GGA-PBE predicts that In6CrO12 (R-3) has a directionally averaged hole effective mass (harmonic mean) of 5.384 m_e. r²SCAN gives an ultrathin sheet of CPH6F a directionally averaged hole effective mass (harmonic mean) of 2.981 m_e. GGA-PBEsol predicts that Pb2ZrSnO6 (Amm2) ((100) in-plane biaxial strain of -2.25%) has a directionally averaged hole effective mass (harmonic mean) of 0.553 m_e and an average in-plane stress (tensile positive) of -7.475 GPa. PBEsol+SOC predicts that a sheet of GaAlO3 has a directionally averaged hole effective mass (harmonic mean) of 4.794 m_e. GLLB-SC predicts that an ultrathin sheet of Hf3S4Se2 (biaxially strained in plane by -1.5%) has a directionally averaged hole effective mass (harmonic mean) of 0.252 m_e. GGA-PBEsol predicts that MgZn4S5 (R3m) has a directionally averaged hole effective mass (harmonic mean) of 0.464 m_e. Measurements on unstrained CsPbBr3 (Pnma) find a hole mass of 0.26 m_e (angle-resolved photoelectron spectroscopy). GLLB-SC gives cubic perovskite CsPbBr3 (uniaxial [111] strain of +0.8%) a directionally averaged hole effective mass (harmonic mean) of 0.202 m_e. rev-vdW-DF2 predicts that Pb2SSe (Amm2) has a directionally averaged hole effective mass (harmonic mean) of 0.214 m_e. DFT-LDA predicts that LaYO3 (Cm) (+2% equibiaxial strain in (001), other strain components zero) (remark: doubtful) has a directionally averaged hole effective mass (harmonic mean) of 1.721 m_e. WC predicts that hexagonal Na3Sb (P63/mmc) (+1.5% equibiaxial strain in (0001), other strain components zero) has a directionally averaged hole effective mass (harmonic mean) of 0.172 m_e, a strain energy of 2.265 meV atom⁻¹ and an average in-plane stress (tensile positive) of 0.784 GPa. WC gives AlF3 (R-3c) (fixed CrF3 cell) (remark: doubtful) a directionally averaged hole effective mass (harmonic mean) of 2.671 m_e. GFN1-xTB (tight binding) predicts that HfTi3O8 (C222) (at 8 GPa) (remark: doubtful) has a directionally averaged hole effective mass (harmonic mean) of 2.818 m_e. LAK predicts that Ba2TiSnO6 (P4/mmm) (remark: doubtful) has a directionally averaged hole effective mass (harmonic mean) of 1.173 m_e. GGA-PBE gives InGaAlP3 (P3m1) ((0001) in-plane biaxial strain of -1%) a directionally averaged hole effective mass (harmonic mean) of 0.262 m_e. GGA-PBEsol gives TiSiC2 (P63mc) (remark: doubtful) a directionally averaged hole effective mass (harmonic mean) of 1.563 m_e. GGA-PBEsol predicts that Mg5Zn3S4Se4 (Cm) (on the lattice of Cd5Zn3S4Se4) has a directionally averaged hole effective mass (harmonic mean) of 0.503 m_e.